{"compound": "pyrochlore Sm₂Hf₂O₇", "method": "PBE", "net magnetic moment μ [Bohr magnetons per atom]": 0.9}
{"compound": "FeIr3", "space_group": "Pm-3m", "method": "PBEsol", "remark": "doubtful", "net magnetic moment μ [Bohr magnetons per atom]": 0.2}
{"compound": "FeCoB", "space_group": "Amm2", "system": "+3% strain applied along the [100] axis", "method": "PBE", "net magnetic moment μ [Bohr magnetons per atom]": 1.0}
{"compound": "CuInSn₂O₆", "space_group": "Pmm2", "system": "uniaxial [001] strain of +2.4%, laterally clamped", "method": "PBEsol", "net magnetic moment μ [Bohr magnetons per atom]": 0.0}
{"compound": "PtNi₃", "space_group": "Pmmm", "method": "PBE", "net magnetic moment μ [Bohr magnetons per atom]": 0.6, "experimental value": "Ni0.75Pt0.25 (alloy): saturation moment per atom 0.44 μB"}
{"compound": "CsMnTlO₃", "space_group": "Cmcm", "method": "r²SCAN", "net magnetic moment μ [Bohr magnetons per atom]": 0.0}
{"compound": "GdMn2Ge2", "space_group": "I4/mmm", "method": "LDA (VWN)", "net magnetic moment μ [Bohr magnetons per atom]": 2.2, "experimental value": "saturation moment per atom 0.72 μB (ThCr2Si2 type, 4.2 K, at 120 kOe)"}
{"compound": "WReSe2Te2", "space_group": "P3m1", "method": "PBE", "net magnetic moment μ [Bohr magnetons per atom]": 0.1}
{"compound": "MnFe₄B₂P", "space_group": "I4/mcm", "method": "PBE", "net magnetic moment μ [Bohr magnetons per atom]": 1.1, "experimental value": "MnFe4B2P (alloy, tetragonal Cr5B3 type, I4/mcm): saturation moment per atom 0.9387 μB (5 K, SQUID magnetometry)"}
{"compound": "Fe₅Co₄Pd", "space_group": "P4/m", "system": "-0.8% strain applied along the [110] axis", "method": "PBEsol", "net magnetic moment μ [Bohr magnetons per atom]": 2.1}
{"compound": "Fe₂PbSb₃O₈", "space_group": "Ama2", "method": "r²SCAN", "net magnetic moment μ [Bohr magnetons per atom]": 0.0}
{"compound": "Ba₂LaRuO₆", "space_group": "R3̄", "method": "PBE0", "net magnetic moment μ [Bohr magnetons per atom]": 0.3}